Simulation summary

PBEsol0+SOC run on TaNb3Sn2O12 (space group P1, triclinic) finished: volume = 12.6 Å³ per atom
DFT (PBEsol) run on SmScSi (space group I4/mmm) finished: volume = 23.5 Å³ per atom; vs observed: volume = 23.48 Å³/atom (diffraction)
rVV10 run on HfSn2S6 (space group P-31m) finished: volume = 23.7 Å³ per atom
DFT (r2SCAN) run on Na3Sr3P2Sb (space group P-62m, hexagonal) finished: volume = 27.3 Å³ per atom
DFT (PBEsol) run on Sr3Zn3Si2Ge (space group R32, rhombohedral) finished: volume = 23.5 Å³ per atom
DFT (r2SCAN) run on VMoNi12Ga2 (space group I4/mmm, tetragonal) finished: volume = 11.1 Å³ per atom
PET-OMat-S (machine-learned potential) run on IrRhPt4Al8 (space group P2/m, monoclinic) finished: volume = 15.4 Å³ per atom
r2SCAN+D3(BJ) run on LuScCl4Br2 (space group C2, monoclinic) finished: volume = 28.6 Å³ per atom
PET-MAD-S 1.6+D3(BJ) (machine-learned potential) run on ScAgTe2 (space group P2/m, monoclinic) finished: volume = 28.4 Å³ per atom
MACE-MPA-0 (machine-learned potential) run on Ga3AlSb3As (space group Amm2, orthorhombic) finished: volume = 28.4 Å³ per atom
DFT (r2SCAN) run on FeCo4Ni3 (space group R3m, rhombohedral) finished: volume = 10.8 Å³ per atom
r2SCAN+D3(BJ) run on Ga4Ge4TeS3 (space group Pm, monoclinic) finished: volume = 23.8 Å³ per atom
DFT (PBEsol) run on SrMg2F6 (space group P-31m, trigonal) finished: volume = 13.6 Å³ per atom
hybrid DFT (HSE06) run on Sr2NH (strontium nitride hydride) (space group Fd-3m, cubic) finished: volume = 19.7 Å³ per atom
PET-MAD-S 1.6 (machine-learned potential) run on Mg3Zr2TaZn3Sn3 (space group P-1) finished: volume = 19.2 Å³ per atom
rev-vdW-DF2 run on TiS2 (titanium disulfide) (space group R3m, rhombohedral) finished: volume = 18.8 Å³ per atom; vs observed: TiS2 (C2/m): volume = 39.12 Å³/atom (diffraction)